First-principles data

When AlCl3 (C2/m) is measured, a = 5.914, b = 10.234, c = 6.148 Å (diffraction structure refinement, on the paper's own axes). Within vdW-DF2, AlCl3 in C2/m is found to have a unit cell dimension a of 6.089 Å, a cell parameter along the b axis of 10.533 Å, a unit-cell edge length c of 6.249 Å and a unit-cell angle β of 108.57 °.